DFT results

1. Y2AgCd (P4/mmm, tetragonal), under biaxial strain of +3.6% in the (001) plane, other dimensions fixed: mBEEF density of states within about 0.2 eV of the Fermi level 0.694 states/eV per atom, mean Fermi velocity 4.252 10⁵ m/s, energy relative to the unstrained cell 26.00 meV/atom, mean in-plane stress, positive in tension 4.429 GPa
2. Y3PdLi2 (P4/mmm): PET-OMat-S (machine-learned potential) energy of formation -0.2 eV per atom
3. Zn4HfGeO8 (C2/m, monoclinic): mBJ theoretical band gap 3.4 eV
4. Cs2AuH5 (I4mm, tetragonal), (001) plane strained biaxially by -3%: SevenNet-l3i5 (machine-learned potential) volume 22 Å³ per atom
5. Cs4Ca4AsPSb2 (C2, monoclinic): B3LYP (remark: doubtful: it includes the strain energy of another functional's geometry) energy relative to the I4mm order -10.83 meV/atom
6. ZnMnGe (P4/nmm, tetragonal), fixed MgMnGe cell: PET-OMat-S (machine-learned potential) (remark: without LO-TO splitting) top optical phonon 232 cm⁻¹
7. FePt2Ga (I4/mmm, tetragonal), uniaxial strain ∥ [001]: +1%: PBEsol net moment 0.8 μB per atom
8. BaCaRuInO6 (F-43m): SCAN (remark: not the ground state) net moment 0.3 μB per atom
9. ZrB2C (R-3m, rhombohedral): PBEsol+SOC density of states within about 0.4 eV of the Fermi level 0.298 states/eV per atom
10. Zr8Ir5RhMn2 (Cm, monoclinic): PBEsol energy of formation -0.6 eV per atom
11. gold (Fm-3m, cubic), (111) plane strained biaxially by +0.75%: r2SCAN volume 18 Å³ per atom [expt.: unstrained Au (Fm-3m): volume 16.88 Å³/atom (293 K, diffraction)]
12. BaV4O6 (P4/mmm, tetragonal), fixed BaNb4O6 cell: PBEsol net moment 0.1 μB per atom
13. CrPt2Zn (P4/mmm): SevenNet-l3i5 (machine-learned potential) (remark: doubtful: it relaxed to a cell whose proportions differ from the given one's by over 8%) shear modulus (Hill average) 53.35 GPa, Young's modulus (Hill average) 141.0 GPa, highest zone-centre vibration of the computed cell 276.8 cm⁻¹, Poisson's ratio (Hill average) 0.321, longitudinal speed of sound in a polycrystal 3.730 km/s, transverse speed of sound in a polycrystal 1.914 km/s
14. TaMoCN (P3m1, trigonal), (0001) plane strained biaxially by -0.5%: r2SCAN lattice constant a 2.921 Å, lattice constant c 23.04 Å, density 11.82 g/cm³, mean distance to the nearest neighbour 2.195 Å, shortest distance from N to its first shell of neighbours 2.167 Å, longest distance from N to its first shell of neighbours 2.253 Å
15. CsB3S5 (P1, triclinic): r2SCAN+D3(BJ) theoretical smallest direct gap 2.886 eV
16. Hf3TaBi2As2 (P3m1, trigonal): r2SCAN energy of formation -0.5 eV per atom